Calculated properties

Within PBE+U, LiPbCoF6 (P321) is found to have a calculated band gap on the k-point mesh, which may exceed the true gap (0 if below 0.1 eV) of 1.37 eV.
LaAgSb2 (P4/nmm) was studied in PBEsol, where its single-crystal elastic constant C44 equals 38.56 GPa, its Poisson's ratio (Voigt–Reuss–Hill average) equals 0.285, its polycrystalline P-wave velocity equals 3.842 km s⁻¹, its polycrystalline shear wave velocity equals 2.107 km s⁻¹ and its θD from elastic constants equals 237.6 K. When LaAgSb2 (P4/nmm) is measured, the Debye temperature is 260 K (layered tetragonal Sb-square-net structure, single crystal, calorimetric, relaxation calorimetry).